DFT results

Experimentally, unstrained Li (P63/mmc) has a volume of 21.34 Å³/atom (78 K, diffraction). With r2SCAN+rVV10, we obtain for hcp Li (P6$_{3}$/mmc) (uniaxially strained by +2% along [11$\bar{2}$0]) an average volume per atom of 21.1 Å³/atom.

With SevenNet-l3i5 (machine-learned potential), we obtain for Fe5Co3Ni2 (Cmmm) (+1% biaxial strain in the (001) plane) an average volume per atom of 11.3 Å³/atom.

With DFT-LDA, we obtain for TiNb$_{3}$Li$_{4}$ (Im$\bar{3}$m) (biaxial ε$_{∥}$ = -3%, (111) plane) an average volume per atom of 13.9 Å³/atom.

Experimentally, Nb (Im-3m) has a volume of 18.07 Å³/atom (diffraction). Calculations on Nb with DFT (PBEsol) yield an average volume per atom of 17.7 Å³/atom.

Calculations on GeBiSbS$_{4}$ (I$\bar{4}$m2) (P = 4 GPa) with MACE-MPA-0 (machine-learned potential) yield an average volume per atom of 22.7 Å³/atom.

With DFT (PBEsol), we obtain for SnGe$_{2}$O$_{6}$ (C2) an average volume per atom of 14.7 Å³/atom.

Calculations on ordered Hg$_{0.5}$Zn$_{0.5}$Te (C2/m) with PBEsol+D3(BJ) yield an average volume per atom of 27.6 Å³/atom.

Calculations on TaW (P2/m) (uniaxially strained by -0.5% along [100]) with PET-MAD-S 1.6 (machine-learned potential) yield an average volume per atom of 16.9 Å³/atom.